First-principles data

Compound  Symmetry  System  Theory  Remark  Result  experiment
HfP$_{2}$S$_{6}$  Fdd2, No. 43  Ge substitutional on P, 1 of 8 replaced  DFT-PBEsol  -  energy of substitution 1.25 eV  -
Na2PdH6  Fm-3m  (111) surface, 8.3 Å film  DFT-r2SCAN  -  E$_{vac}$ − E$_{CBM}$ 2.33 eV  -
AlGaAs$_{2}$  P$\bar{3}$m1, No. 164  Si substitutional on Ga, 1 of 9 replaced  MACE-MPA-0 (machine-learned potential)  -  energy of substitution 0.40 eV  -
Sb$_{2}$SSe$_{2}$  R3m, No. 160  freestanding sheet, 1L nanosheet  HSE03  -  calculated VBM–CBM gap 1.00 eV  Sb2SSe2 (alloy, Pnma): band gap 1.25 eV (nanostructure, optical absorption)
Al$_{3}$Ga$_{2}$O$_{8}$  C2/m, No. 12  (100) facet, 13.5 Å thick  OFR2  -  work function φ 6.67 eV  -
GaCuPdHf  F$\bar{4}$3m, No. 216  (110) facet, 6.6 Å thick  DFT-r2SCAN  -  DOS within ~0.2 eV of E$_{F}$ 0.521 states/eV per atom  -
FePdNi6  P-6m2  Pt substituting for Ni (site 1 of 2), 1 in 18  DFT-r2SCAN  -  energy of substitution -0.30 eV  -
Al2GeS  I-42d  (110) surface, 7.9 Å film  DFT-HSE06  -  E$_{vac}$ − E$_{CBM}$ 4.01 eV  -
CuO$_{2}$F$_{2}$  C2/m, No. 12  Sn substitutional on Cu, 25% Sn doping  r²SCAN+D3(BJ)-ATM  -  total magnetic moment per cell 9 μB; largest local magnetic moment (spin contribution) 0.657 μB  -
silicon (Si)  C2/m, No. 12  (110) facet, 10.8 Å film with H-terminated surfaces  DFT (LDA)  -  E$_{vac}$ − E$_{CBM}$ 3.60 eV  -
wolframite-type nickel molybdate  -  Cr substitutional on Ni, 1 of 4 replaced  DFT-r2SCAN  not the ground state  energy of substitution -2.18 eV  -
Mo$_{5}$NbTa$_{2}$  I4/mmm, No. 139  -  DFT-HSE06  -  DOS within ~0.4 eV of E$_{F}$ 0.462 states/eV per atom  -
As2OS2  P1  sheet, 1 layer  r²SCAN+rVV10  -  formation enthalpy -0.46 eV per atom  -
ZrSnBr$_{6}$  R$\bar{3}$, No. 148  (11$\bar{2}$0) facet, 13.6 Å thick  DFT-r2SCAN  doubtful: the cells may differ in a second way, such as a distortion that only some of them made, so their differences needn't come from the stated change  surface energy γ 0.10 J m-2  -
nickel diselenide (NiSe$_{2}$)  -  neutral antisite Ni on the Se sublattice in a sheet, simulation box of 36 atoms  DFT-PBEsol  -  work function φ 5.06 eV  -
cubic calcium metasilicate perovskite  Pm$\bar{3}$m, No. 221  Pd substitutional on Ca, 25% Pd doping  MS-B86bl  doubtful: the cells may differ in a second way, such as a distortion that only some of them made, so their differences needn't come from the stated change  calculated widest band gap in the vicinity of the Fermi level 2.542 eV; calculated energy separation between the highest filled and lowest empty states 1.323 eV  -